Simulation summary

Co2Ni3Si10 (space group Immm, orthorhombic), -2% (001) biaxial strain; PBEsol; V/N: 12 Å³ per atom
MgZnO2 (space group C2/m, monoclinic); MACE-MPA-0 (machine-learned potential); V/N: 10 Å³ per atom
YMn3Hf3Ge6 (space group P6mm, hexagonal); PBEsol; V/N: 17 Å³ per atom
K2Ni12As7 (space group P-6, hexagonal); PBE; V/N: 14 Å³ per atom; vs experiment: volume = 13.72 Å³/atom (diffraction)
Pt2NiCuAl12 (space group P3m1, trigonal), at 20 GPa; EAM (force field); V/N: 14 Å³ per atom
NaNbO2 (space group P6_3/mmc, hexagonal); r2SCAN; V/N: 11 Å³ per atom; vs experiment: volume = 11.01 Å³/atom (diffraction)
TiCoGe (space group P-62m, hexagonal), +1.6% (0001) biaxial strain; MACE-MPA-0 (machine-learned potential); V/N: 14 Å³ per atom
SrZrN2 (space group R-3m, rhombohedral); MACE-MPA-0 (machine-learned potential); V/N: 15 Å³ per atom